Simulation summary

Formula & Symmetry & Case & experiment & Method & Remark & Calculated bandgap energy [eV] \\
\hline
RbMgSb(100) surface & P4/nmm & t_film = 21.8 Å & - & HSEsol+SOC & - & 1.34 \\
Mg8SiSn3 & - & (111)-oriented film, ca. 12 Å thick, outermost magnesium exchanged for mercury & - & LDA & - & 0.00 \\
TiPtO4 & I41md & - & - & vdW-DF2 & - & 0.72 \\
CrMnSb2O8 & Cmmm & - & - & HSE12s & not the ground state & 2.94 \\
TiTe2 & R-3m & two-dimensional structure, 4-layer stack & bulk TiTe2 (P-3m1): band gap = 0 eV (metallic, no gap) & mBEEF & - & 0.00 \\
HfTaS2Te2 & - & two-dimensional structure & - & r2SCAN+rVV10 & - & 0.00 \\
MgCu4P2 & - & (001)-oriented film, film thickness ~9 Å, plane indexed on the ordered lattice, Ca replacing the outermost Mg atoms & - & HSE06 & - & 0.00 \\
Ti4SnPN2(11-20) surface & P-6m2 & t_film = 6.2 Å & - & r2SCAN & - & 0.00 \\
LaCoGeN & P4/nmm & - & - & PBEsol+SOC & - & 0.00 \\
W3S5Te & Cm & - & - & r2SCAN+D3(BJ) & - & 0.97 \\
Au5In & P2/m & - & - & HSE06 & - & 0.00 \\
LiSbF6(10-10) surface & R-3 & t_film = 4.5 Å & - & HSE06 & - & 2.28 \\
Ca2BiAs & P4/mmm & - & - & WC & - & 0.00 \\
Sc3CuAl2(101) surface & P4/mmm & t_film = 15.3 Å & - & HISS & - & 0.00 \\
ScPd4As2 & P42/mnm & - & - & HSE06 & - & 0.00 \\
Cs2MoOCl5(100) surface & I4mm & t_film = 14.3 Å & - & r2SCAN & - & 1.39 \\